| Compound | Space group | System | measured | Functional | Result |
|---|---|---|---|---|---|
| rhombohedral LaYGa2O6 | No. 155 | at 15 GPa | - | GGA-PBE | lattice constant a 5.421 Å; lattice constant c 12.88 Å; density 7.038 g/cm³; mean distance to the nearest neighbour 2.011 Å |
| wurtzite SiGe | No. 186 | uniaxial strain ∥ [1-100]: -1.5% | - | GGA-PBEsol | lattice constant a 3.860 Å; lattice constant c 6.452 Å; density 3.981 g/cm³; mean distance to the nearest neighbour 2.376 Å; shortest distance from Si to its first shell of neighbours 2.376 Å; longest distance from Si to its first shell of neighbours 2.407 Å |
| tetragonal SnWO5 | No. 107 | - | - | GGA-PBE | lattice constant a 5.342 Å; lattice constant c 9.378 Å; density 4.746 g/cm³; mean distance to the nearest neighbour 1.872 Å; shortest distance from Sn to its first shell of neighbours 2.002 Å; longest distance from Sn to its first shell of neighbours 2.025 Å |
| Sn2Ge3 | R-3m | - | - | GGA-PBE | lattice constant a 4.334 Å; lattice constant c 53.09 Å; density 5.253 g/cm³; mean distance to the nearest neighbour 2.600 Å; shortest distance from Sn to its first shell of neighbours 2.667 Å; longest distance from Sn to its first shell of neighbours 2.880 Å |
| ilmenite TiFeO3 | No. 148 | uniaxial strain ∥ [0001]: -1% | unstrained TiFeO3 (ilmenite, R-3): a = 5.088, c = 14.093 Å, density = 4.8 g/cm³ (specific gravity) | GGA-PBEsol | lattice constant a 5.038 Å; lattice constant c 13.73 Å; density 5.008 g/cm³; mean distance to the nearest neighbour 1.922 Å; shortest distance from O to its first shell of neighbours 1.898 Å; longest distance from O to its first shell of neighbours 2.121 Å |
| cubic PdCuNiSn | No. 216 | at 7.5 GPa | - | GGA-PBEsol | lattice constant a 6.014 Å; density 10.61 g/cm³; mean distance to the nearest neighbour 2.604 Å; shortest distance from Sn to its first shell of neighbours 2.604 Å; longest distance from Sn to its first shell of neighbours 2.604 Å; change in volume -4.032 % |
| rhombohedral SnSi6C7 | No. 160 | - | - | GGA-PBE | lattice constant a 3.165 Å; lattice constant c 54.62 Å; density 3.902 g/cm³; mean distance to the nearest neighbour 1.905 Å; shortest distance from Si to its first shell of neighbours 1.849 Å; longest distance from Si to its first shell of neighbours 1.932 Å |
| cubic SrMg | No. 221 | at 4 GPa | - | GGA-PBE | lattice constant a 3.977 Å; density 2.955 g/cm³; mean distance to the nearest neighbour 3.444 Å; shortest distance from Sr to its first shell of neighbours 3.444 Å; longest distance from Sr to its first shell of neighbours 3.444 Å; change in volume -14.15 % |
| Tl2LiScF6 | Fm-3m | at 6 GPa | - | GGA-PBE | lattice constant a 8.190 Å; density 6.948 g/cm³; mean distance to the nearest neighbour 2.207 Å; mean distance from the Tl site to its 12 nearest neighbours 2.896 Å |
| B1 BaSe | - | - | a = 6.62 Å (rock-salt), density = 4.937 g/cm³ | GGA-PBEsol | lattice constant a 6.579 Å; density 5.045 g/cm³; mean distance to the nearest neighbour 3.290 Å |
| bridgmanite (MgSiO3) | Pnma | +1.5% uniaxial strain along [100] | MgSiO3 (Pnma): a = 4.929 Å (single crystal, single-crystal XRD, on the paper's own axes); unstrained MgSiO3 (orthorhombic perovskite, Pnma): density = 4.108 g/cm³ (single crystal, 298 K) | GGA-PBEsol | lattice constant a 5.018 Å; lattice constant b 6.890 Å; lattice constant c 4.775 Å; density 4.038 g/cm³; mean distance to the nearest neighbour 1.847 Å; shortest distance from Si to its first shell of neighbours 1.802 Å |
| WMoSe4 | P-6m2 | at 4 GPa | - | rev-vdW-DF2 | lattice constant a 3.261 Å; lattice constant c 12.50 Å; density 8.590 g/cm³; mean distance to the nearest neighbour 2.528 Å; mean distance from the Se site to its 3 nearest neighbours 2.528 Å |